Simulation summary

SiGe in I-4m2 by DFT-LDA => mean atomic volume 16 Å³ per atom
AgCu$_{5}$Sn$_{2}$ in Pm, (010)-plane biaxial strain: +2% by PET-MAD-S 1.6 (machine-learned potential) => mean atomic volume 15 Å³ per atom
CuGaSSe in I2$_{1}$2$_{1}$2$_{1}$ by PET-OMAD-S (machine-learned potential) => mean atomic volume 20 Å³ per atom
GaBP2 in P-4m2 by DFT-LDA => mean atomic volume 15 Å³ per atom
IrCo in R$\bar{3}$m by GGA-PBEsol => mean atomic volume 12 Å³ per atom
MnSeTe in P2$_{1}$/c, uniaxial [001] strain of +2.4% by GGA-PBEsol => mean atomic volume 20 Å³ per atom
Al$_{4}$PAs$_{2}$Sb in P3m1 by SevenNet-0 (machine-learned potential) => mean atomic volume 24 Å³ per atom
Cs$_{2}$SnGeBr$_{6}$ in P4/m by MACE-MPA-0 (machine-learned potential) => mean atomic volume 38 Å³ per atom
rutile vanadium dioxide, uniaxial [001] strain of -1% by PET-OMat-S (machine-learned potential) (remark: doubtful: it relaxed to a cell whose proportions differ from the given one's by over 8%) => mean atomic volume 10 Å³ per atom [measured: unstrained VO2 (P42/mnm): volume = 9.77 Å³/atom (diffraction)]
ordered GaTe$_{0.25}$Se$_{0.75}$ in P3m1, uniaxial [1$\bar{1}$00] strain of +1.5% by PBE+D3(BJ) => mean atomic volume 26 Å³ per atom
HfSi$_{2}$C$_{3}$ in P6$_{3}$mc by GGA-PBEsol => mean atomic volume 12 Å³ per atom
NaAuBr$_{2}$ in R$\bar{3}$m, at 2 GPa by GGA-PBEsol => mean atomic volume 23 Å³ per atom
Fe$_{2}$NiCu in Cm by EAM (force field) => mean atomic volume 12 Å³ per atom
VRu2IrO8 in Imm2, at 10 GPa by GGA-PBEsol => mean atomic volume 10 Å³ per atom
Mn3Ir in P63/mmc by GGA-PBE => mean atomic volume 12 Å³ per atom
TlAsI$_{4}$ in Cmmm by GGA-PBEsol => mean atomic volume 41 Å³ per atom